DFT results

Task: estimate the evGW0@r2SCAN result for CaMg₂Se₃ (No. 71).
Answer: calculated energy gap 3.72 eV

Q: What does HSEsol give for Sr₂Cr₃As₂O₂ (No. 119)?
A: The density of states within about 0.2 eV of the Fermi energy is 0.228 states/eV per atom, the spin polarization near the Fermi level is 15.94 % and the maximum atom-resolved spin moment is 3.616 μB.
In the lab, Sr2Cr3As2O2 (I4/mmm) shows an ordered moment of 2.19 μB (for Cr, 4 K, neutron powder diffraction).

Task: estimate the SCAN result for Si₂Ge₃C (No. 44).
Answer: density of states within about 0.2 eV of the Fermi energy 0.027 states/eV per atom

Q: What does PET-OMat-S (machine-learned potential) give for MgZrRuRh (P4mm)?
A: The C44 is 52.84 GPa, the isotropic Poisson ratio (VRH) is 0.295, the vL (polycrystal) is 5.271 km/s, the aggregate shear-wave velocity VS is 2.841 km/s and the Debye temperature from elastic constants is 371.2 K.